First-principles data

When FeAl (Pm-3m) is measured, the volume is 12.32 Å³/atom (diffraction). At the PET-OMat-S (machine-learned potential) level, FeAl (Imma) shows an average volume per atom of 12.5 Å3/atom.
According to mBEEF, vanadium(IV) telluride (P$\bar{3}$m1, No. 164) (under +2.4% shear between [1$\bar{1}$00] and [0001]) (remark: doubtful: the cells may be in different spin or electronic states, so their differences needn't come from the stated change) has a net magnetic moment μ of 0.43 μB per atom.
According to GGA-PBEsol, In$_2$Ag$_4$CaSr$_5$ (C2/m, No. 12) has an average volume per atom of 28.7 Å3/atom.
At the GGA-PBEsol level, Mg$_4$AsSe$_2$Cl (I4/mmm, No. 139) shows a reciprocal of the direction-averaged inverse hole effective mass of 0.526 m_e, a Hill-averaged shear modulus G$_H$ of 34.67 GPa, a Young's modulus (Voigt–Reuss–Hill average) of 85.87 GPa, a C11 of 117.0 GPa, a C12 of 41.83 GPa and a C13 of 32.64 GPa.
At the r²SCAN level, KNaLi2Se2 (P4mm) shows a formation energy per atom of -1.38 eV per atom.
At the HSE12 level, CsAg2ScP2O8 (P-3m1) shows a B$_0$ of 82 GPa.
At the DFT-LDA level, Cd$_2$KRbCl$_4$Br$_2$ (I4/mmm, No. 139) shows a reciprocal of the direction-averaged inverse hole effective mass of 0.450 m_e, a Hill-averaged shear modulus G$_H$ of 15.01 GPa, a Young's modulus (Voigt–Reuss–Hill average) of 39.67 GPa, a highest phonon frequency at q = 0 for the cell used in the calculation of 287.6 1/cm, a ν$_H$ of 0.322 and a longitudinal wave speed c$_L$ in a polycrystal of 3.864 km s⁻¹.
At the r2SCAN+rVV10 level, TlRb$_2$NaCl$_6$ (R$\bar{3}$, No. 148) shows a formation energy per atom of -1.78 eV per atom.
According to GGA-PBEsol, TiMo2Al (Ama2) has a DOS within ~0.2 eV of E$_F$ of 1.063 states/eV per atom, a Hill-averaged shear modulus G$_H$ of 84.91 GPa, a Young's modulus (Voigt–Reuss–Hill average) of 222.3 GPa, a ν$_H$ of 0.309, a longitudinal wave speed c$_L$ in a polycrystal of 6.479 km s⁻¹ and a polycrystalline shear wave velocity of 3.407 km s⁻¹.
At the SevenNet-0 (machine-learned potential) level, Cd₄SSeTe₂ (Cm, No. 8) (remark: without LO-TO splitting) shows a highest Γ-point phonon frequency of 233 1/cm.
At the DFT-LDA level, WC-type tungsten mononitride shows a DOS within ~0.2 eV of E$_F$ of 0.475 states/eV per atom and an average Fermi velocity of 7.539 10⁵ m/s.
According to r²SCAN, Ti$_4$Sc$_2$O$_{11}$ (C2/m, No. 12) has a lowest zone-centre optic mode frequency (negative when imaginary) of 105.1 1/cm.
At the rVV10 level, InSiTe$_3$ (R$\bar{3}$, No. 148) shows a Hill-averaged shear modulus G$_H$ of 13.44 GPa, a Young's modulus (Voigt–Reuss–Hill average) of 34.68 GPa, a C11 of 67.93 GPa, a C12 of 24.54 GPa, a C13 of 12.94 GPa and a C33 of 32.47 GPa.
According to r2SCAN+SOC, RhPtAl2 (I4/mmm) has a DOS within ~0.2 eV of E$_F$ of 0.244 states/eV per atom and an average Fermi velocity of 8.994 10⁵ m/s.
At the GGA-PBEsol level, half-Heusler PtTiGe (F$\bar{4}$3m, No. 216) (remark: without LO-TO splitting) shows a highest Γ-point phonon frequency of 248 1/cm.
According to DFT-LDA, Cu$_4$Ti (I4/m, No. 87) has an average volume per atom of 11.6 Å3/atom.
At the DFT-LDA level, AgSb$_3$O$_6$ (P2/m, No. 10) shows a formation energy per atom of -0.99 eV per atom.
According to r2SCAN+rVV10, NiPtAuTa (I$\bar{4}$m2, No. 119) has a formation energy per atom of -0.32 eV per atom.
At the r²SCAN level, W$_3$Ta$_2$Ti (Amm2, No. 38) shows a resistivity ρ at 300 K of 15.6 uOhm cm.
According to MACE-MPA-0+D3(BJ) (machine-learned potential), IrAgS$_2$ (R$\bar{3}$m, No. 166) has a lowest zone-centre optic mode frequency (negative when imaginary) of 25.11 1/cm.
As measured, unstrained C (diamond, Fd-3m) has a thermal conductivity of 2000 W/(m K) (type I). At the GGA-PBEsol level, C (Fd-3m) (+2.4% biaxial strain in the (110) plane) shows a lowest zone-centre optic mode frequency (negative when imaginary) of 1220 1/cm, an orientation-averaged phonon thermal conductivity at 300 K of 1869 W m⁻¹ K⁻¹ and a direction-averaged lattice contribution to the thermal conductivity at 300 K with every element isotopically pure of 2616 W m⁻¹ K⁻¹.
At the GGA-PBEsol level, Zn$_3$Hg$_2$MgO$_6$ (P3m1, No. 156) shows a lowest zone-centre optic mode frequency (negative when imaginary) of 11.85 1/cm.
At the GGA-PBEsol level, RhZnF$_6$ (R$\bar{3}$, No. 148) shows an average volume per atom of 12.3 Å3/atom.
According to BEEF-vdW, Ge$_2$P$_2$Te$_5$ (P$\bar{3}$m1, No. 164) has an average volume per atom of 27.7 Å3/atom.
According to rVV10, Hf$_3$S$_4$Te$_2$ (P$\bar{3}$m1, No. 164) has an average volume per atom of 25.5 Å3/atom.
According to SevenNet-0 (machine-learned potential), Si$_3$GeN$_4$O$_2$ (P1, No. 1) has an average volume per atom of 12.6 Å3/atom.
At the GGA-PBEsol level, MoSi2-type AlCr$_2$ (biaxially strained by -0.8% in the (110) plane) shows a calculated electronic band gap of 0.00 eV.
At the PET-OMAD-S (machine-learned potential) level, In$_5$P$_2$As$_2$Sb (Imm2, No. 44) shows a B$_0$ of 54 GPa.
According to PET-OMAD-S (machine-learned potential), ZnCuP (P-62m) has a C11 of 177.4 GPa, a C12 of 96.66 GPa, a C13 of 82.45 GPa, a C33 of 164.4 GPa and a C44 of -15.88 GPa.
According to PET-OMat-S (machine-learned potential), GaIn$_3$Al$_4$ (P4/mmm, No. 123) (remark: doubtful: it relaxed to a cell whose proportions differ from the given one's by over 8%) has a lowest zone-centre optic mode frequency (negative when imaginary) of 19.74 1/cm.
According to PET-OMat-S (machine-learned potential), MnPd5 (Cmmm) has an average volume per atom of 15.2 Å3/atom.
According to r2SCAN+rVV10, CuIrHf$_2$ (Fm$\bar{3}$m, No. 225) has an average volume per atom of 16.9 Å3/atom.